First-principles data

compound  symmetry  system  method  remark  result  lab value
orthorhombic CaCl$_2$  No. 58  -  r2SCAN  -  calculated bandgap energy 6.0 eV  band gap 10.5 eV (single crystal, XPS and quantum yield)
beta-pyrochlore Os$_2$CsO$_6$  -  -  PBE0  -  Os spin moment 1.00 μB  -
orthorhombic EuF$_3$  -  -  r2SCAN+rVV10  -  energy of cohesion 5.33 eV/atom  -
ReK$_2$H$_9$  No. 189  geometry optimized with r2SCAN  r2SCAN0  -  calculated bandgap energy 7.4 eV  -
CrSb2  Pnnm  -  revPBE+D3  D3 may have made this false  formation energy per atom -0.2 eV/atom  -
brunogeierite (Fe$_2$GeO$_4$)  -  -  PBE+D3  D3 may have made this false; in its own antiferromagnetic order  magnetization M 0.0 μB per atom  -
cubic Laves phase LaAl2  Fd-3m  -  rVV10  -  length of lattice vector a 8.153 angstrom  a = 8.18 Å (C15 (Cu2Mg type), diffraction)
K3CdB5O10  P21/c  -  vdW-DF-cx  -  length of lattice vector a 7.540 angstrom; unit-cell parameter b 19.031 angstrom; unit-cell parameter c 8.364 angstrom; unit-cell angle β 119.81 deg  -
FeSi-type MnSi  -  -  PBE0  -  average volume per atom 13 Å^3/atom  volume 11.82 Å³/atom (diffraction)
Sr3Cr2O8  R-3m  -  PBE+D3  -  Cr spin moment 0.72 μB  -
half-Heusler HfCoSb  F-43m  -  vdW-DF3-opt2  -  average volume per atom 18 Å^3/atom  -
V$_2$NaO$_4$  No. 15  -  r2SCAN  -  magnetization M 0.4 μB per atom  -
Li2EuGeS4  I-42m  -  vdW-DF3-opt2  -  length of lattice vector a 6.512 angstrom; unit-cell parameter c 7.563 angstrom  a = 6.545, c = 7.696 Å (tetragonal, 173 K)
delafossite GaAgO$_2$  No. 166  -  revTPSS  -  calculated smallest direct gap 1.77 eV  GaAgO2 (β, Pna21): band gap 2.1 eV
KLuW2O8  C2/c  -  LAK  -  length of lattice vector a 10.720 angstrom; unit-cell parameter b 10.266 angstrom; unit-cell parameter c 7.601 angstrom; unit-cell angle β 131.16 deg  a = 10.576, b = 10.214, c = 7.487 Å (single crystal, single-crystal X-ray diffraction, on the paper's own axes)
GdNO$_5$H$_2$  No. 4  -  r2SCAN+D4  -  Gd spin moment 6.89 μB  -
chalcopyrite ZnSiAs$_2$  -  -  B3LYP  -  high-frequency dielectric constant ε$_∞$ 10.6  electronic permittivity 10.308 (in the basal plane)
InP  -  -  optB86b-vdW  -  TO phonon frequency at Γ 291 cm⁻¹  zone-centre TO phonon 307 cm⁻¹ (300 K)
zinc-blende MnS  -  -  PBE0  -  TO phonon frequency at Γ 279 cm⁻¹  -
B1 LuN  -  -  r2SCAN  -  length of lattice vector a 4.753 angstrom  a = 4.76 Å
Mo$_{10}$Ag$_6$O$_{33}$  No. 2  -  PBE0  it relaxed far from the starting structure  average volume per atom 14 Å^3/atom  volume 13.71 Å³/atom (diffraction)
C15 V$_2$Hf  -  -  optB86b-vdW  -  average volume per atom 16 Å^3/atom  volume 16.80 Å³/atom (diffraction)
rhombohedral Sb$_2$Te$_3$  -  -  BLYP  it relaxed far from the starting structure  calculated bandgap energy 0.6 eV  band gap 0.3 eV (tetradymite, 298 K)
Th$_2$Cu$_3$K$_3$S$_7$  No. 63  geometry optimized with r2SCAN  HSE06  -  calculated bandgap energy 2.3 eV  optical gap 2.49 eV (at an unstated temperature, by optical spectroscopy)